DFT-PBEsol predicts that Sr4MgS5 (I4/mmm) has a volume of 25.1 Å³ per atom. DFT-HSE06 gives SmNiRuGe2 (I-4m2) (remark: doubtful: the run may have ended in a false, metastable or unconverged electronic or spin state) a volume of 17.8 Å³ per atom. r²SCAN-L predicts that Pd2Ge (P4/nmm) has a volume of 15.8 Å³ per atom. HSE06+D3 gives C18H12Br4 (P-1) a volume of 13.1 Å³ per atom. DFT-PBEsol gives Sr3Pb2O7 (Cmcm) a volume of 15.5 Å³ per atom. GAM gives Nb3MoRu2 (P4/mmm) a volume of 16.2 Å³ per atom. MS-PBEl predicts that sodium aluminum hexafluoride (Na3AlF6) (I4/mmm) (at 15 GPa) has a volume of 11.9 Å³ per atom. Measurements on Na3AlF6 (P21/c) at ambient pressure find a volume of 11.72 Å³/atom (diffraction). r²SCAN+rVV10 predicts that ordered Mo0.75W0.25O3 (Cm) has a volume of 12.3 Å³ per atom. DFT-PBEsol predicts that Sr2Zn3Ga4Si (P-4m2) has a volume of 19.8 Å³ per atom. rVV10 predicts that C2H2BClF3N (P-1) (at 0.5 GPa) has a volume of 11.8 Å³ per atom. In the lab, C2H2BClF3N (P-1) at ambient pressure shows a volume of 12.98 Å³/atom (173 K, diffraction). DFT-PBEsol predicts that MnAl2Ge (Cmcm) (spins alternating (100) planes) has a volume of 14.5 Å³ per atom. DFT-PBEsol gives Ge3Sn2SeTe4 (Imm2) (+2% biaxial strain in the (001) plane) a volume of 28.0 Å³ per atom.